Simulation summary

crystal; symmetry; method; enthalpy of formation [eV atom⁻¹]; measured
AsOF; P2_1, No. 4; r2SCAN+rVV10; -1.74; -
CoZr3S6; R-3, No. 148; r2SCAN; -1.59; -
SrZn2InGa; I4mm, No. 107; r2SCAN; -0.37; -
(NH4)2V(NH3)Cl5; Pnma, No. 62; r2SCAN+U+rVV10; -0.83; -
Ta2Se9; P-1, No. 2; r2SCAN+rVV10; -0.52; -
Ag2SnAsTe4; P2/m; r2SCAN+rVV10; -0.10; -
Y2Au3Zn6; P-62m, No. 189; r2SCAN; -0.47; -
Ba12InC18H4; C2/m; r2SCAN+rVV10; -0.08; -
low-temperature libethenite (copper hydroxyphosphate); -; r2SCAN; -1.47; Cu2(PO4)(OH) (Pnnm): formation enthalpy -1384 kJ/mol (powder, 298.15 K, acid-solution calorimetry in 5 N HCl)
Cd2MnNbO6; C2/m, No. 12; r2SCAN+U; -2.10; -
AgPd6Se8; R-3; r2SCAN; -0.24; -
Mg2CoRuAs2; Ibam, No. 72; r2SCAN; -0.40; -
LaPt2SnSb; P4/nmm, No. 129; r2SCAN; -1.01; -
Sr2Pd5Sb2; P4/mmm; r2SCAN; -0.68; -
Y4Cu2In5; P2/m; r2SCAN; -0.49; -
K4Cu3F10; I4/mmm, No. 139; r2SCAN; -2.44; -
Ca7GeN6; Pbcn, No. 60; r2SCAN; -0.98; -
MnTi4N5; I4/mmm, No. 139; r2SCAN; -1.66; -
YZn5; P6_3/mmc, No. 194; r2SCAN; -0.33; -
Ag2Cu2AsO6; C2/m, No. 12; r2SCAN+U; -0.80; -
Hf3SnN2; P6_3/mmc, No. 194; r2SCAN; -1.36; -
Rb2CaIrO6; Fm-3m, No. 225; r2SCAN; -1.55; -
CsSn; I4_1/acd, No. 142; r2SCAN; -0.42; -
Zr6FeSb2; P-62m, No. 189; r2SCAN; -0.55; -